Computed values

Ag10PtAu (space group Fmmm)
functional: PBEsol
volume: 16.5 Å³/atom

BaPtGaSn2 (space group I4mm)
functional: PET-OMat-S (machine-learned potential)
volume: 26.0 Å³/atom

BaSr2In4O9 (space group R32)
functional: r2SCAN
volume: 14.9 Å³/atom

ZnIn4N4S (space group R3m)
functional: r²SCAN+SOC
volume: 16.3 Å³/atom

Ni2AuGa (space group Cmmm)
functional: HSE06
volume: 13.1 Å³/atom

GaGeSb (space group P-3m1)
functional: r2SCAN
volume: 27.0 Å³/atom

CdMgO2 (space group P63/mmc)
functional: MS2
volume: 15.8 Å³/atom

MgCdHg3S5 (space group R3m)
functional: r2SCAN
volume: 25.2 Å³/atom

ordered Si0.5Sn0.5 (space group P-6m2), 1 GPa
functional: r²SCAN-L
volume: 26.7 Å³/atom

Co5Al4Pb (space group P4/mmm)
functional: PBEsol
volume: 12.3 Å³/atom

Co4NiAu (space group P4/mmm)
functional: r²SCAN-L
volume: 12.1 Å³/atom

MgScCu2 (space group P63/mmc)
functional: LDA
volume: 15.6 Å³/atom

ZnSiN2 (space group R-3m)
functional: r2SCAN
volume: 8.5 Å³/atom

CsKHgSe2 (space group I-4m2)
functional: HSE06
volume: 35.4 Å³/atom

TaN (space group P63/mmc)
functional: optB88-vdW
volume: 10.8 Å³/atom
measured: volume = 9.89 Å³/atom (diffraction)

In2BiSbS2 (space group Cm)
functional: rVV10
volume: 30.5 Å³/atom

Cu3Ni3Sn2 (space group Fmmm)
functional: PBEsol
volume: 13.0 Å³/atom

NiAu4 (space group I4/m)
functional: r2SCAN
volume: 16.1 Å³/atom

WHfS4 (space group P-6m2)
functional: rVV10
volume: 20.4 Å³/atom

LaGaSe2 (space group Pmn21)
functional: HISS
volume: 24.9 Å³/atom

Fe2CoPd2Ni (space group P4mm)
functional: r2SCAN
volume: 12.7 Å³/atom

GaN (space group P63/mmc)
functional: vdW-DF3-opt1
volume: 9.7 Å³/atom
measured: GaN (P63mc): volume = 11.52 Å³/atom (diffraction)

Cs3TeO4F (space group P-43m), under biaxial strain of +3% in the (111) plane
functional: rMS-RPBEl
volume: 30.8 Å³/atom

Pb2Zn2Se3Te (space group C2)
functional: LDA
volume: 29.0 Å³/atom

Ru2GaP (space group P4/mmm)
functional: r2SCAN
volume: 12.9 Å³/atom

KBaAs (space group P63/mmc)
functional: r2SCAN
volume: 33.4 Å³/atom

TaVSn2 (space group I4mm), 2 GPa
functional: r2SCAN
volume: 20.4 Å³/atom

Y3Zn2Si (space group P4/mmm)
functional: HSE06
volume: 22.5 Å³/atom

Ta3WCo2 (space group Fmm2), under biaxial strain of -1.5% in the (001) plane
functional: r2SCAN
volume: 14.7 Å³/atom

Co4Al3Ge (space group Pmmm)
functional: PBEsol
volume: 11.4 Å³/atom

A15 Ti3Pt
functional: LDA
volume: 15.0 Å³/atom
measured: volume = 15.91 Å³/atom (diffraction)

CaAl2Ga4 (space group I4/mmm)
functional: r²SCAN+SOC
volume: 18.6 Å³/atom